According to PBEsol, InAlO3 (P63/mmc) (+0.5% biaxial strain in the (0001) plane) has a strain perpendicular to the (0001) plane of -0.439 %. At the PBE+rVV10L level, a 2D form of niobium tungsten sulfide NbWS₄ shows a workfunction of 5.9 eV. According to MACE-MPA-0 (machine-learned potential), Na2WO4 (Fd-3m) (+0.8% biaxial strain in the (001) plane) has a total energy per atom referenced to zero strain of 0.539 meV/atom and an average in-plane stress (σ_xx + σ_yy)/2 (tensile > 0) of 0.733 GPa. At the WC level, the indium aluminum antimonide InAlSb₂ (P3m1, no. 156) (-1.5% (0001) biaxial strain, out-of-plane dimension fixed) shows a harmonic average of the effective mass of holes over crystal directions of 0.108 m_0. At the PBEsol+D3 level, a 2D form of Bi₄S₃Se₃ shows a theoretical direct band gap of 1.255 eV. At the PBEsol level, intermetallic Fe₃Pt₂Pd₃Ni₄ (P2/m, no. 10) shows a density of states within about 0.4 eV of the Fermi energy of 0.911 states/eV per atom, an electron spin polarization in an energy window around E_F of -52.61 % and a largest atomic spin magnetic moment of 3.096 Bohr magnetons. At the PET-OMAD-S+D3(BJ) (machine-learned potential) level, Hf3GeO8 (R-3) (remark: doubtful) shows an atomic volume of 10 Å^3/atom. According to MACE-MPA-0 (machine-learned potential), the indium aluminum phosphide In₅AlP₆ (Cm, no. 8) (remark: without LO-TO splitting) has a maximum zone-center phonon frequency (no LO-TO splitting) of 388 cm-1. At the PET-OMAD-S (machine-learned potential) level, the sodium lithium scandium selenide NaLiSc₂Se₄ (P4/mmm, no. 123) shows a min. optical phonon freq. at Γ (imag. as negative) of 52.87 cm-1. According to HSE06@PBE, the zirconium hafnium oxide Zr₃HfO₈ (P4̄m2, no. 115) has a theoretical bandgap of 6.2 eV. At the PBE level, Pt4GeSi3 (Pm) (-1.2% biaxial strain in the (100) plane) shows a unit-cell parameter a of 5.788 Å, a b lattice parameter of 3.615 Å, a lattice parameter c of 5.960 Å, a ρ of 12.48 g cm⁻³, a mean nearest-neighbour (NN) spacing of 2.446 Å and a shortest Pt–neighbor distance in the first coordination shell of 2.426 Å. According to RPBE, PtHg3Se3Te (P4/mmm) has an atomic volume of 25 Å^3/atom. According to PBE, RuCoNi2Si8 (P2/m) has a density of states within about 0.4 eV of the Fermi energy of 0.255 states/eV per atom. At the optB88-vdW level, TaNb2C3 (Immm) shows an atomic volume of 11 Å^3/atom. At the PBE level, the copper gold rhenium oxide CuAuRe₂O₈ (I4̄, no. 82) (remark: doubtful) shows a harmonic average of the effective mass of holes over crystal directions of 3.088 m_0. At the PBE level, BaSrTiRuO₆ (P4mm, no. 99) (remark: doubtful) shows an electron spin polarization in an energy window around E_F of 9.53 % and a largest atomic spin magnetic moment of 0.216 Bohr magnetons. At the HSE06 level, KLiTa2O6 (R32) shows a theoretical direct band gap of 3.940 eV. According to PET-OMAD-S (machine-learned potential), Fe₂SSe (P6̄m2, no. 187) (at 4 GPa) has an atomic volume of 12 Å^3/atom. According to PBE+D3, the cesium copper bromide CsCu₂Br₃ (Cmcm, no. 63) (remark: doubtful: it relaxed to a cell whose proportions differ from the given one's by over 8%) has an atomic volume of 30 Å^3/atom. Experiment gives CsCu2Br3 (Cmcm) a volume of 29.52 Å³/atom (diffraction). At the vdW-DF-C09 level, hexagonal gallium(III) phosphide (under uniaxial strain of +2.4% in the [112̄0] direction, other dimensions fixed) shows a total energy per atom referenced to zero strain of 5.443 meV/atom and a uniaxial stress (tension positive) of 3.412 GPa. At the PBE level, cubic calcium titanium oxide (at 8 GPa) shows a theoretical direct band gap of 2.417 eV. As measured, CaTiO3 (orthorhombic perovskite, Pnma) at ambient pressure has a smallest direct gap of 3.5 eV (Gamma-Gamma, approximate). According to HSE06@PBE, a 2D form of GeSe (germanium monoselenide) has a VBM depth below vacuum of 4.8 eV. According to PET-OMAD-S (machine-learned potential), SiGe (Imm2) (-0.75% biaxial strain in the (100) plane) (remark: without LO-TO splitting) has a maximum zone-center phonon frequency (no LO-TO splitting) of 483 cm-1. When Si0.5Ge0.5 (diamond-type random alloy, Fd-3m) is measured, the highest zone-centre phonon is 490 cm⁻¹ (film, 300 K, Raman scattering). According to HSE06, a 2D form of GeBiSbTe₄ (both in-plane lattice constants changed by +1%) (remark: doubtful: it includes the strain energy of another functional's geometry) has a total energy per atom referenced to zero strain of 5.212 meV/atom. According to PBEsol, intermetallic LiRuCd₂ (Fm3̄m, no. 225) (remark: doubtful) has a density of states within about 0.2 eV of the Fermi energy of 0.584 states/eV per atom. At the PBE level, tetragonal iron disilicide ([100] axis strained uniaxially by +1.5%) (remark: doubtful: differences from other cells or methods may come from unequal k-meshes, smearings or other settings) shows a min. optical phonon freq. at Γ (imag. as negative) of 218.4 cm-1. According to LDA, a sheet of CoC2N2S2 (+2% biaxial strain in its plane) has a mean nearest-neighbour (NN) spacing of 1.402 Å, a thickness d from the bottommost to the topmost atom of 2.739 Å, a shortest N–neighbor distance in the first coordination shell of 1.177 Å and a longest N–neighbour distance in the first coordination sphere of 1.177 Å. At the PET-OMAD-S (machine-learned potential) level, InScNP (P3m1, no. 156) ((0001) biaxial strain, ε = +2.25%) (remark: without LO-TO splitting) shows a maximum zone-center phonon frequency (no LO-TO splitting) of 477 cm-1. According to EAM (force field), intermetallic CoNiCu (P3m1, no. 156) ([112̄0] axis strained uniaxially by -1.6%) has an atomic volume of 11 Å^3/atom. According to PBE, the lead aluminum titanium oxide PbAl₂TiO₆ (P4/mmm, no. 123) (remark: doubtful) has a harmonic average of the effective mass of holes over crystal directions of 2.243 m_0. At the PBEsol level, the bismuth ruthenium oxide BiRuO₃ (R3c, no. 161) shows a min. optical phonon freq. at Γ (imag. as negative) of 85.15 cm-1. According to RPBE, Sc2O2S (I4/mmm) (on the lattice of Sc2O2Se) has a harmonic average of the effective mass of holes over crystal directions of 0.690 m_0.